Calculated properties

powellite (calcium molybdate); hybrid DFT (HSE06); computed band-gap energy: 5.05 eV [lab value: band gap 4.76 eV (single crystal, optical absorption edge)]
ZnCdC$_2$N$_4$ (No. 166), superlattice with a 2 + 2 repeat; hybrid DFT (HSE06); computed band-gap energy: 3.51 eV
LaNiCu$_2$ (No. 160); DFT (r2SCAN); computed band-gap energy: 0.00 eV
LaYMnRh2 (Pmmn), 2 + 2 superlattice; DFT (PBEsol); computed band-gap energy: 0.00 eV
LaOH (No. 216); DFT (PBEsol); computed band-gap energy: 3.40 eV
B1 indium nitride; SCAN; computed band-gap energy: 0.38 eV [lab value: InN (P63mc): band gap 0.7 eV (300 K, direct)]
MnP-type ZrTe (Pnma); LAK; computed band-gap energy: 0.00 eV
Zn$_2$SiGeP$_4$ (No. 7), superlattice with a 2 + 2 repeat; BEEF-vdW; computed band-gap energy: 0.00 eV
PtAu$_3$ (No. 166); DFT (PBEsol); computed band-gap energy: 0.00 eV
ordered Mg$_{0.5}$Zn$_{0.5}$S (No. 156), superlattice with a 1 + 1 repeat; mTASK; computed band-gap energy: 4.42 eV
CsKRbAu$_3$As$_2$ (No. 160), superlattice with a 1 + 1 repeat; SCAN0; computed band-gap energy: 2.60 eV
NiZr (No. 11); optB88-vdW; computed band-gap energy: 0.00 eV [lab value: NiZr (CrB type, Cmcm): band gap 0 eV (a metal, no gap)]